Simulation summary

| Compound | Symmetry | Case | Method | Mean atomic volume [Å3/atom] | expt. |
|---|---|---|---|---|---|
| B4P2AsSb | Pmm2 | -1% uniaxial strain along [001] | DFT-LDA | 13 | - |
| rhombohedral Ba1 H6 Pb1 | R-3m, No. 166 | pressurized to 8 GPa | MACE-MPA-0 (machine-learned potential) | 12 | - |
| PbPdS2 | Imma | - | PW91 | 23 | - |
| rhombohedral La2 O6 Sc1 Ti1 | R-3, No. 148 | - | SevenNet-0 (machine-learned potential) | 13 | - |
| Au3Sb | Pmm2 | - | DFT (PBEsol) | 19 | - |
| trigonal Co1 Si2 | P-3m1, No. 164 | - | DFT (PBEsol) | 12 | Co1 Si2 (Fm-3m): volume = 12.87 Å³/atom (diffraction) |
| BaSrZr2O6 | Amm2 | started as Cm | DFT (PBE) | 15 | - |
| olivine-type Mg2SnS4 | - | ε_[010] = +1.2%, uniaxial | MACE-MPA-0 (machine-learned potential) | 22 | - |
| orthorhombic ordered BaSi1.5Ge0.5 | Imm2, No. 44 | ε_[010] = -1.5%, uniaxial | DFT (PBEsol) | 25 | - |
| orthorhombic As1 Ga4 P2 Sb1 | Amm2, No. 38 | ε_[100] = -1.5%, uniaxial | SevenNet-0 (machine-learned potential) | 23 | - |
| MgSiO3 ilmenite | - | ε_biax = +3% in the (0001) plane | rigid-ion Morse (force field) | 10 | unstrained MgSiO3 (R-3): volume = 8.75 Å³/atom (diffraction) |
| orthorhombic ordered Mg0.75Zn0.25O | Pmmm, No. 47 | - | rigid-ion Morse (force field) | 9 | - |
| NbSi3C2Ge2 | P3m1 | at 4 GPa | DFT (PBE) | 14 | - |
| monoclinic O2 Si1 | C2/c, No. 15 | - | DFT (PBE) | 16 | volume = 17.22 Å³/atom (diffraction) |
| orthorhombic Cd1 O6 Sn2 Zn3 | Pmm2, No. 25 | - | PBE+D3(BJ) | 16 | - |
| defect chalcopyrite CdIn2Te4 | - | ε_[001] = -0.8%, uniaxial | DFT (PBEsol) | 34 | unstrained CdIn2Te4 (I-4): volume = 34.10 Å³/atom (diffraction) |
| tetragonal ordered InP0.5As0.5 | P-4m2, No. 115 | - | PBE+D3 | 27 | - |
| tetragonal Hf2 O8 Si1 Zr1 | I-4m2, No. 119 | - | DFT (PBEsol) | 12 | - |
| HgPtBi | P4/nmm | at 1.5 GPa | DFT (PBE) | 22 | - |
| orthorhombic Ag6 Sn1 Zn1 | Pmm2, No. 25 | pressurized to 2.5 GPa | r2SCAN meta-GGA | 17 | - |
| rhombohedral ordered GaTe0.5S0.5 | R-3m, No. 166 | - | CHGNet 0.3.0 (machine-learned potential) | 23 | - |
| orthorhombic As1 Ga1 In1 Sb1 | Pmm2, No. 25 | ε_biax = -1.5% in the (010) plane | r2SCAN meta-GGA | 28 | - |
| cubic SrZrO3 | Pm-3m, No. 221 | - | DFT-LDA | 14 | SrZrO3 (Pnma): volume = 13.79 Å³/atom (diffraction) |
| trigonal Ge2 S5 Sb1 Sc1 | P3m1, No. 156 | - | rev-vdW-DF2 | 21 | - |